DFT results

DFT (r2SCAN) run on monoclinic CaIn2I4 (C2/m, monoclinic) finished: hole mass (harmonic mean over directions) = 1.555 m_e, shear modulus (Hill average) = 5.08 GPa, Young's modulus (Hill average) = 12.98 GPa, Poisson's ratio (Hill average) = 0.278, longitudinal speed of sound in a polycrystal = 1.938 km/s
DFT (r2SCAN) run on Ru2PdNi3GeSi2 (Ama2) finished: volume = 12.4 Å³/atom
SCAN+rVV10 run on tetragonal Ge2TeSe (P4/mmm, tetragonal), -0.5% uniaxial deformation along [110] finished: energy relative to the unstrained cell = 0.474 meV/atom, uniaxial stress, positive in tension = -0.905 GPa
DFT-PBEsol run on SnGe3STeSe2 (Pm), Pm order with 46% unlike pairs (remark: doubtful: the cells may differ in a second way, such as a distortion that only some of them made, so their differences needn't come from the stated change) finished: energy relative to the Pm order with 62% unlike pairs = 12.30 meV/atom
DFT (r2SCAN) run on trigonal Zn3STe2 (P3m1, trigonal) finished: energy of formation = -0.63 eV/atom
mBEEF run on tetragonal LaMnPtGe2 (I-4m2, tetragonal), (001) plane strained biaxially by -3%, remaining dimensions unchanged finished: density of states within about 0.4 eV of the Fermi level = 0.426 states/eV per atom, largest spin moment on one atom = 3.791 μB
WC run on cubic Cr4PdAlS8 (F-43m, cubic), all spins aligned parallel finished: largest spin moment on one atom = 2.637 μB
SevenNet-l3i5 (machine-learned potential) run on tetragonal HfZrCo2Pd2Zn2 (P-4m2, tetragonal) finished: energy of formation = -0.47 eV/atom
hybrid DFT (HSE06) run on rhombohedral Bi2LaInO6 (R3, rhombohedral) finished: calculated smallest direct gap = 4.275 eV, median energy of the optical transitions = 8.084 eV
PET-MAD-S 1.6 (machine-learned potential) run on trigonal ZnGeF6 (zinc hexafluorogermanate) (P-31c, trigonal) finished: bulk modulus = 47 GPa
DFT-PBEsol run on trigonal FrKNaSb (P-3m1, trigonal) (remark: without LO-TO splitting) finished: top optical phonon = 147 cm-1
DFT (r2SCAN) run on CdInAsTe (R3m) finished: bulk modulus = 48 GPa
PBEsol+DMFT run on tetragonal Co3Ga2 (P4/mmm, tetragonal) finished: largest lasting moment of a d shell in the paramagnet = 1.612 μB, largest instantaneous moment of a d shell = 1.882 μB
MS2 run on orthorhombic Cu2ZnSiS2Se2 (Fmm2, orthorhombic), 4 GPa finished: calculated band gap = 1.28 eV
rev-vdW-DF2 run on trigonal VZrPt2S8 (P3m1, trigonal), 0.5 GPa finished: net moment = 0.09 μB/atom
DFT-PBEsol run on MgGeP2 (I-42d), +2% biaxial strain in the (001) plane finished: mean electron mass = 0.36 m_e
DFT (r2SCAN) run on monoclinic In3BP2Sb2 (Pm, monoclinic) finished: density of states within about 0.2 eV of the Fermi level = 0.383 states/eV per atom
DFT-PBEsol run on CoPd2Ni9 (P4/mmm) finished: volume = 11.1 Å³/atom
DFT-PBEsol run on monoclinic HfNb3Si2Ge2 (Pm, monoclinic), under +1.2% shear between [001] and [010] finished: density of states within about 0.2 eV of the Fermi level = 0.569 states/eV per atom, energy relative to the unstrained cell = 0.956 meV/atom, shear stress = 1.591 GPa
hybrid DFT (HSE06) run on Hf3TiO8 (P-4m2), on the lattice of Hf3ZrO8 finished: calculated band gap = 3.64 eV
RPA@r2SCAN run on PbFBr (P4/nmm) finished: energy of formation = -1.84 eV/atom
hybrid DFT (HSE06) run on LaYMn2Al6 (Fm-3m) (remark: doubtful: it includes the strain energy of another functional's geometry) finished: energy of formation = -0.04 eV/atom
optPBE-vdW run on SrPbCl6 (R-3) (remark: without LO-TO splitting) finished: top optical phonon = 254 cm-1
DFT-PBEsol run on BaZrN2 (R-3m), +1.6% biaxial strain in the (10-10) plane (remark: doubtful: the average over energy may be far from the value at the Fermi level itself, and can even change the other way) finished: density of states within about 0.2 eV of the Fermi level = 0.186 states/eV per atom
DFT (r2SCAN) run on orthorhombic DyPdAl2 (Cmcm, orthorhombic) finished: density of states within about 0.2 eV of the Fermi level = 0.950 states/eV per atom, spin polarisation near the Fermi level = -62.16 %, largest spin moment on one atom = 4.798 μB
SevenNet-0 (machine-learned potential) run on tetragonal Nb3Au5 (P4/mmm, tetragonal) finished: shear modulus (Hill average) = 15.04 GPa, Young's modulus (Hill average) = 43.87 GPa, elastic constant C11 = 175.5 GPa, elastic constant C12 = 172.6 GPa, elastic constant C13 = 167.4 GPa, elastic constant C33 = 225.0 GPa
DFT (r2SCAN) run on orthorhombic Hf3Nb3Pt2 (Pmm2, orthorhombic) finished: bulk modulus = 185 GPa
DFT (r2SCAN) run on monoclinic Cr8Co6PdPt (P2/m, monoclinic), in the unit cell of Ti8Co6PdPt finished: calculated band gap = 0.00 eV
DFT-PBEsol run on tetragonal PbHfO3 (lead hafnate) (P4mm, tetragonal) finished: volume = 14.0 Å³/atom; vs observed: PbHfO3 (Pbam): volume 14.12 Å³/atom (diffraction)
WC run on cubic WRh3 (Pm-3m, cubic) finished: density of states within about 0.2 eV of the Fermi level = 0.734 states/eV per atom, mean Fermi velocity = 3.896 10⁵ m/s
GFN1-xTB (tight binding) run on hexagonal WMoS4 (P-6m2, hexagonal) (remark: doubtful: it relaxed to a cell whose proportions differ from the given one's by over 8%) finished: bulk modulus = 59 GPa
r2SCAN-L run on RbYIn2I6 (R3) (remark: doubtful) finished: mean electron mass = 1.94 m_e